According to r2SCAN+rVV10, GdBrCl2 (#63) has an E_f of -2.49 eV per atom.
At the r2SCAN+rVV10 level, rocksalt MgS (#225) shows an E_f of -1.70 eV per atom. Measurements on it find a formation enthalpy of -346 kJ/mol (298.15 K).
According to r2SCAN+rVV10, ThZrSb (#139) has an E_f of -0.80 eV per atom.
At the r2SCAN level, BaRh (#194) shows an E_f of -0.21 eV per atom.
At the r2SCAN+U level, BaFe4O7 (#149) shows an E_f of -1.98 eV per atom.
At the HSE06+D3 level, CuAlSiSe4 (#16) shows an E_f of -0.62 eV per atom.
At the PBE level, Ba2ZnO2Se (P4/mmm) shows an E_f of -1.97 eV per atom.
At the PBE level, L12 ScPt3 (#221) shows an E_f of -1.04 eV per atom. When it is measured, the formation enthalpy is -380 kJ/mol, or -0.98 eV/atom.
At the r2SCAN level, half-Heusler TiPdGe shows an E_f of -0.67 eV per atom.
According to r2SCAN+rVV10, Hf2RePd (#225) has an E_f of -0.56 eV per atom.
According to r2SCAN+rVV10, LiHS (P4/nmm) has an E_f of -0.84 eV per atom. Experimentally, LiHS (phase not stated) has a formation enthalpy of -60.1 kcal/mol (298 K).
According to HSE06, defect chalcopyrite HgAl2Se4 has an E_f of -0.83 eV per atom.